Simulation summary

According to PBEsol, NbPdSi (I4mm) (remark: without LO-TO splitting) has a maximum zone-center phonon frequency (no LO-TO splitting) of 343 cm⁻¹. At the MACE-MPA-0 (machine-learned potential) level, TaMo8 (I4/mmm) (3 GPa) (remark: without LO-TO splitting) shows a maximum zone-center phonon frequency (no LO-TO splitting) of 264 cm⁻¹. As measured, unstrained Y2O3 (Ia-3) has a highest zone-centre phonon of 592 cm⁻¹ (powder, Raman). According to PBEsol, hexagonal yttria (P-3m1) (+0.8% (0001) biaxial strain) (remark: without LO-TO splitting) has a maximum zone-center phonon frequency (no LO-TO splitting) of 493 cm⁻¹. At the r2SCAN level, ordered Hg0.8Cd0.2S (I-4m2) (remark: without LO-TO splitting) shows a maximum zone-center phonon frequency (no LO-TO splitting) of 273 cm⁻¹. At the PBEsol level, RbAgS (P-6m2) (remark: without LO-TO splitting) shows a maximum zone-center phonon frequency (no LO-TO splitting) of 209 cm⁻¹. According to PBEsol, ordered InP0.4As0.6 (Cm) (6 GPa) (remark: without LO-TO splitting) has a maximum zone-center phonon frequency (no LO-TO splitting) of 351 cm⁻¹. According to r²SCAN+D3(BJ), PtNbSe4 (P2/m) (remark: without LO-TO splitting) has a maximum zone-center phonon frequency (no LO-TO splitting) of 244 cm⁻¹. At the EAM (force field) level, Ti2TaW3 (P3m1) (remark: without LO-TO splitting) shows a maximum zone-center phonon frequency (no LO-TO splitting) of 311 cm⁻¹. According to PBEsol, K2PdS2 (Immm) (remark: without LO-TO splitting) has a maximum zone-center phonon frequency (no LO-TO splitting) of 322 cm⁻¹. According to PBEsol, Ba2BiNbO6 (R-3) (remark: without LO-TO splitting) has a maximum zone-center phonon frequency (no LO-TO splitting) of 740 cm⁻¹. According to PET-OMat-S (machine-learned potential), ordered In0.25Ga0.75P0.5Sb0.5 (P3m1) (remark: without LO-TO splitting) has a maximum zone-center phonon frequency (no LO-TO splitting) of 330 cm⁻¹. According to r2SCAN, ordered Hf0.5Ti0.5GeO4 (I-4) (8 GPa) (remark: without LO-TO splitting) has a maximum zone-center phonon frequency (no LO-TO splitting) of 835 cm⁻¹. According to PBEsol, Au3Ag2 (Immm) (remark: without LO-TO splitting) has a maximum zone-center phonon frequency (no LO-TO splitting) of 156 cm⁻¹. At the r2SCAN level, Sc2HfNbGe2 (P-4m2) (remark: without LO-TO splitting) shows a maximum zone-center phonon frequency (no LO-TO splitting) of 251 cm⁻¹. At the HSE06 level, Ba4PtP (P2/m) (remark: without LO-TO splitting) shows a maximum zone-center phonon frequency (no LO-TO splitting) of 206 cm⁻¹. At the PBEsol level, ordered Ca2NCl0.5I0.5 (R-3m) (+1.2% (11-20) biaxial strain) (remark: without LO-TO splitting) shows a maximum zone-center phonon frequency (no LO-TO splitting) of 478 cm⁻¹. According to SevenNet-0 (machine-learned potential), ordered Ta0.5Nb0.5W (P2/m) (remark: without LO-TO splitting) has a maximum zone-center phonon frequency (no LO-TO splitting) of 197 cm⁻¹. At the HSE06 level, ZrV4W (F-43m) (6 GPa) (remark: without LO-TO splitting) shows a maximum zone-center phonon frequency (no LO-TO splitting) of 336 cm⁻¹. At the PBEsol level, LuZrPSe (R3m) (remark: without LO-TO splitting) shows a maximum zone-center phonon frequency (no LO-TO splitting) of 368 cm⁻¹. In the lab, unstrained SrO (Fm-3m) shows a highest zone-centre phonon of 224.2 cm⁻¹ (TO mode). According to PBEsol, NaCl-type strontia (+0.8% (001) biaxial strain) (remark: without LO-TO splitting) has a maximum zone-center phonon frequency (no LO-TO splitting) of 219 cm⁻¹. According to HSE06, Sr5MgS6 (C2/m) (under uniaxial strain of -1.2% in the [010] direction) (remark: without LO-TO splitting) has a maximum zone-center phonon frequency (no LO-TO splitting) of 267 cm⁻¹. At the SevenNet-0+D3(BJ) (machine-learned potential) level, MgAl2GeO6 (R3) (remark: without LO-TO splitting) shows a maximum zone-center phonon frequency (no LO-TO splitting) of 731 cm⁻¹. At the HSE06 level, ThCr2Si2-type SrCo2Si2 (I4/mmm) (remark: without LO-TO splitting) shows a maximum zone-center phonon frequency (no LO-TO splitting) of 408 cm⁻¹. According to rVV10, Y2CBr2 (R-3m) (remark: without LO-TO splitting) has a maximum zone-center phonon frequency (no LO-TO splitting) of 488 cm⁻¹.